MgMoO$_4$ (space group #63), neutral oxygen self-interstitial, supercell size: 36 atoms
functional: DSH
calculated largest spacing between adjacent energy levels near the Fermi level: 6.949 eV
calculated energy gap between occupied and unoccupied states: 6.949 eV
measured: MgMoO4 (C2/m): optical gap = 4.97 eV (the energy at which the edge's Urbach tails converge, from 100 to 500 K, by optical absorption, on a single crystal)

wolframite InTaO4 (space group P2/c), H substituting for O (next to 1 In and 2 Ta), 12.5% H
functional: DFT-PBEsol
calculated largest spacing between adjacent energy levels near the Fermi level: 2.972 eV
calculated energy gap between occupied and unoccupied states: 0.000 eV